crystal; symmetry; system; functional; volume [Å³ per atom]; experiment
TiAl2B6; No. 166; -; PBEsol; 8.4; -
carbon; No. 227; -0.8% biaxial strain in the (001) plane; AIREBO (force field); 5.5; unstrained C (Fd-3m): volume = 5.67 Å³/atom (303 K, diffraction)
rock-salt sodium fluoride; -; +1% uniaxial strain along [111]; PBEsol; 12.6; unstrained NaF (Fm-3m): volume = 12.44 Å³/atom (303 K, diffraction)
Nb3Al5; No. 123; -; PET-OMat-S (machine-learned potential); 16.6; -
lithium oxide; No. 225; -2% biaxial strain in the (001) plane; LDA; 7.6; unstrained Li2O (Fm-3m): volume = 8.18 Å³/atom (diffraction)
sulvanite-type copper tantalum telluride; -; -; LDA; 24.1; -
NaCdSi; No. 129; -; r2SCAN; 23.0; -
3C-SiC; F-43m; +2.4% uniaxial strain along [110]; MS2; 10.5; unstrained SiC (F-43m): volume = 10.35 Å³/atom (diffraction)
HfSiC2; No. 160; +2.4% biaxial strain in the (0001) plane; MACE-MPA-0 (machine-learned potential); 13.9; -
AgAu3; No. 164; -; r2SCAN; 17.5; -
Sn2GeSi; P-4m2; +1% uniaxial strain along [001]; RPBE; 29.8; -
ZrHf3C4; No. 47; -; PBEsol; 12.3; -